Calculated properties

| Compound | Space group | Case | experimental value | Method | Remark | Work function [eV] |
|---|---|---|---|---|---|---|
| SrZrAl$_2$Ge$_2$(0 1 0) slab | Imm2, No. 44 | film 6.4 angstroms in thickness | - | PBE | - | 3.74 |
| Nb (columbium) | Im$\bar{3}$m, No. 229 | (1 1 0) face, film 6.9 angstroms in thickness | work function 4.63 eV ((110) face) | LDA | - | 4.85 |
| orthorhombic nickel monogermanide(0 1 0) slab | - | film 7.0 angstroms in thickness | - | AM05 | - | 4.52 |
| Li2Sn5 | P4/mbm | (100) surface, 15.3 Å film | - | PBE+D3(BJ) | - | 3.75 |
| CoCu$_2$(1 0 0) slab | I4/mmm, No. 139 | film 4.9 angstroms in thickness | - | PBE | - | 4.09 |
| MnP-type nickel monosilicide(0 0 1) slab | - | film 5.5 angstroms in thickness | NiSi (Pnma): work function 4.84 eV (approximate value) | PBEsol | - | 4.33 |
| CoNiCu(1 0 0) slab | I4mm, No. 107 | film 3.7 angstroms in thickness | - | PBEsol | - | 4.53 |
| α-CTa$_2$(11$\bar{2}$0) slab | - | film 6.2 angstroms in thickness | - | PBE | - | 3.61 |
| Cs$_4$PdNiSb$_4$(0 1 0) slab | C2/m, No. 12 | film 11.3 angstroms in thickness | - | PBEsol | doubtful: the cells may differ in a second way, such as a distortion that only some of them made, so their differences needn't come from the stated change | 2.78 |
| Bi$_3$SbTe$_6$ | - | substitutional Mn impurity at the Bi site (MnBi) (site 1 of 3) in a sheet, 1/6 substitution | - | PBE | doubtful | 4.91 |
| rock-salt hafnium(III) nitride(0 0 1) slab | Fm$\bar{3}$m, No. 225 | film 20.4 angstroms in thickness | HfN (Fm-3m): work function 3.7 eV | r2SCAN | - | 2.14 |
| O3-type sodium thiochromite(11$\bar{2}$0) slab | R$\bar{3}$m, No. 166 | film 5.3 angstroms in thickness | - | BLYP | - | 3.44 |
| YAl$_2$N$_3$(10$\bar{1}$0) slab | P$\bar{3}$m1, No. 164 | film 8.1 angstroms in thickness | - | r2SCAN | - | 4.01 |
| cubic strontium disilicide(0 0 1) slab | - | film 4.9 angstroms in thickness | - | r2SCAN | - | 3.31 |
| Nb$_3$AsP$_2$(0 1 0) slab | Imm2, No. 44 | film 10.1 angstroms in thickness | - | AM05 | - | 4.30 |
| GeSb$_2$Te$_4$ (GST-124) | - | substitutional Cd impurity at the Sb site (CdSb) (site 1 of 2) in a sheet, 1/8 substitution | - | PBE | doubtful | 4.99 |
| FeAs4 | C2/c | (001) surface, 14.8 Å film | - | PBEsol | doubtful | 4.89 |
| Nb$_2$Mo$_3$(1 1 0) slab | I4/mmm, No. 139 | film 6.7 angstroms in thickness | - | rev-vdW-DF2 | - | 4.79 |
| HfNiSi$_2$(1 0 0) slab | Pmn2$_1$, No. 31 | film 7.7 angstroms in thickness | - | r2SCAN | - | 4.16 |
| rock-salt zinc monoxide(1 1 0) slab | - | film 7.7 angstroms in thickness | ZnO (P63mc): work function 4.6 eV (catalyst support, n-type) | PW91 | - | 5.07 |
| 3R-niobium(IV) sulfide | - | two-dimensional (2D) nanosheet, 2L | - | LDA | - | 6.36 |
| alpha-elemental iron(1 1 1) slab | - | film 12.2 angstroms in thickness | work function 4.81 eV ((111) face) | PBE | - | 3.91 |
| vulcanite (cupric telluride) | Pmmn, No. 59 | two-dimensional (2D) nanosheet, 4L | - | revPBE+D3(BJ) | - | 4.31 |
| TaSnSe$_4$ | P2/m, No. 10 | two-dimensional (2D) nanosheet, 1-layer slab | - | LDA | - | 5.45 |
| ordered GaP$_{0.5}$As$_{0.5}$(0 0 1) slab | C2/m, No. 12 | film 20.0 angstroms in thickness | - | PBEsol | - | 4.52 |
| TaTiSi$_2$(1 0 0) slab | Cmmm, No. 65 | film 7.1 angstroms in thickness | - | PW91 | - | 4.10 |
| Co3Fe2Ni | Pmm2 | (110) surface, 6.0 Å film | - | PBEsol | - | 5.11 |
| NbMoN$_2$(11$\bar{2}$0) slab | P$\bar{6}$m2, No. 187 | film 7.4 angstroms in thickness | - | PBE | - | 4.05 |
| Ta (elemental tantalum) | Im$\bar{3}$m, No. 229 | (1 1 0) face, film 7.0 angstroms in thickness | work function 4.8 eV (single crystal, (110) face, linear temperature fit extrapolated to 0 K, thermionic emission) | PW91 | - | 4.80 |
| ZrSnS$_2$Se$_2$ | - | two-dimensional (2D) nanosheet | - | PBEsol | - | 6.15 |
| PtZnSn$_2$(11$\bar{2}$0) slab | P$\bar{3}$m1, No. 164 | film 4.4 angstroms in thickness | - | PBE | - | 4.08 |
| NbWSe$_4$ | Pmmn, No. 59 | two-dimensional (2D) nanosheet, 1-layer slab | - | LDA | - | 5.61 |